DFT results

| Crystal | Space group | Case | Functional | Remark | Result | experiment |
|---|---|---|---|---|---|---|
| zinc-blende indium arsenide | - | - | vdW-DF-cx | - | lattice parameter a 6.100 Å | a = 6.058 Å (cubic) |
| cadmium chromium sulfide thiospinel | - | - | HSEsol | - | static ε$_r$ 10.1 | static permittivity = 9.79 (spinel, 300 K) |
| K$_2$EuGeSe$_5$ | P2$_1$/c, monoclinic | - | vdW-DF-cx | - | E$_{form}$ -1.06 eV/atom | - |
| rock-salt BaO | Fm-3m | - | vdW-DF-cx | - | shear modulus (isotropic average) 38.1 GPa; polycrystalline Young's modulus E 98.3 GPa; effective isotropic Poisson ratio 0.290; c$_{11}$ 140 GPa; c$_{12}$ 47.0 GPa; c$_{13}$ 47.0 GPa | shear modulus = 36.7 GPa (rock salt, 280 K, adiabatic, Hill average of single-crystal constants, ultrasonic pulse), Poisson's ratio = 0.256 (rock salt, single crystal, 298 K, Hill average from single-crystal constants, ultrasonic pulse), C11 = 122 GPa (cubic, single crystal, 298 K), C12 = 49 GPa |
| terbium manganite | Pnma, orthorhombic | - | LAK | 4f moments left out | spin moment per Mn atom 3.33 Bohr magnetons | ordered moment = 3.9 μB (single crystal, for Mn, 15 K, neutron diffraction) |
| Sm2Ti2O5S2 | I4/mmm | - | DFT (PBEsol) | - | E$_{form}$ -2.98 eV/atom | - |
| rock-salt strontium selenide | - | - | r2SCAN0 | - | optical dielectric constant 4.38 | electronic permittivity = 4.9 (rock-salt) |
| eulytite-type bismuth germanate | - | - | DFT (r2SCAN) | - | static ε$_r$ 15.4 | static permittivity = 16 (eulytine, single crystal) |
| face-centered cubic lead | - | - | DFT (LDA) | - | lattice parameter a 4.882 Å | a = 4.95 Å (polycrystal, 298 K, X-ray powder diffraction) |
| rock-salt calcium oxide | Fm$\bar{3}$m, cubic | - | rVV10 | - | calculated bandgap energy 3.59 eV | band gap = 7.03 eV |
| TlAsSe2 | #14 | - | r2SCAN+D3 | - | volume 27.7 Å3/atom | volume = 27.29 Å³/atom (293 K, diffraction) |
| C40 niobium disilicide | P6$_2$22, hexagonal | - | vdW-DF-cx | - | E$_{form}$ -0.61 eV/atom | formation enthalpy = -134.2 kJ/mol |
| C16 Zr$_2$Ni | I4/mcm, tetragonal | - | r2SCAN+D4 | - | spin moment per Ni atom 0.00 Bohr magnetons | - |
| ThO2 | Fm-3m | on the r2SCAN structure | HISS | - | calculated smallest direct band-gap energy E$_g$,dir 6.99 eV | band gap = 6.0 eV (fluorite) |
| skutterudite cobalt triarsenide | Im$\bar{3}$, cubic | - | rev-vdW-DF2 | - | lattice parameter a 8.232 Å | a = 8.206 Å (skutterudite, 298 K) |
| Ru$_2$VGe | Fm$\bar{3}$m, cubic | - | r2SCANh | - | calculated bandgap energy 0.00 eV | - |
| beta-selenium tetrachloride | - | - | r2SCANh | - | volume 29.0 Å3/atom | volume = 27.18 Å³/atom (diffraction) |
| Heusler Cu$_2$NiSn | - | - | vdW-DF3-opt2 | - | magnetic moment per atom 0.00 Bohr magnetons per atom | - |
| olivine-type lithium nickel phosphate | - | - | optB86b-vdW | in its own antiferromagnetic order | magnetic moment per atom 0.00 Bohr magnetons per atom | - |
| wurtzite beryllium oxide | - | - | r2SCAN+D3 | - | longitudinal acoustic velocity (v$_L$) 12.2 km s⁻¹; S-wave velocity V$_S$ 7.43 km s⁻¹; Debye temperature (Θ$_D$) 1290 K | longitudinal speed of sound = 12.05 km/s (bromellite, polycrystal, 298 K, ultrasonic interferometry), transverse speed of sound = 7.279 km/s (wurtzite, 298 K, Hill average from single-crystal constants, ultrasonic pulse), Debye temperature = 1173 K |
| cubic uranium nitride | - | - | optB86b-vdW | - | E$_{form}$ -1.48 eV/atom | formation enthalpy = -290 kJ/mol (298.15 K) |
| body-centered cubic sodium | - | - | DFT (PBEsol) | - | longitudinal acoustic velocity (v$_L$) 3.35 km s⁻¹; S-wave velocity V$_S$ 1.66 km s⁻¹; Debye temperature (Θ$_D$) 154 K | longitudinal speed of sound = 3.305 km/s, transverse speed of sound = 1620 m/s, or 1.62 km/s, Debye temperature = 152 K (roughly, from the low-temperature heat capacity, on a sample partly transformed to the h.c.p. phase) |
| Ba5Nb4O15 | P-3m1 | - | DFT (PBE) | - | lattice parameter a 5.845 Å; cell parameter along the c axis 11.914 Å | a = 5.79, c = 11.75 Å (Ba5Ta4O15 type) |
| hexagonal copper(II) selenide | - | - | r2SCAN0 | - | calculated bandgap energy 0.00 eV | - |